MoVTiN3 (P3m1, No. 156), pressure: 4.5 GPa | GGA-PBE | volumetric strain: -1.413 %
InI (indium(I) iodide), 2D form, uniaxial strain of -0.5% in the sheet plane, transverse to the shortest primitive vector | HSE06 | calculated bandgap: 2.75 eV
AlTaO4 (aluminium tantalate) (Cmc21, No. 36), biaxial ε∥ = -1.5%, (001) plane | r²SCAN (remark: doubtful) | hole conductivity effective mass (directional harmonic mean): 1.374 mₑ
ordered Mg0.5Zn0.5O (R3m, No. 160), ε_biax = +1.5% in the (0001) plane, all other strains zero | GGA-PBEsol | calculated bandgap: 1.49 eV [measured: Mg0.5Zn0.5O (alloy): band gap = 4.5 eV (film, metastable solid solution)]
NbTaSc2O8 (P2, No. 3), -1.2% uniaxial deformation along [100] | TPSS (remark: doubtful) | hole conductivity effective mass (directional harmonic mean): 1.797 mₑ
ZrHfAl4C5 (R3m, No. 160), biaxial ε∥ = -3%, (11-20) plane | r²SCAN | DOS near EF (about ±0.4 eV): 0.139 states/eV per atom
GaHg2BC2 (P-6m2, No. 187) | GGA-PBEsol (remark: doubtful) | enthalpy of formation: 0.96 eV atom⁻¹
γ-silicon nitride (Fd-3m, No. 227) | PET-OMat-S (machine-learned potential) | enthalpy of formation: -1.01 eV atom⁻¹ [measured: formation enthalpy = -1.149 eV/atom (powder, oxide melt drop solution calorimetry)]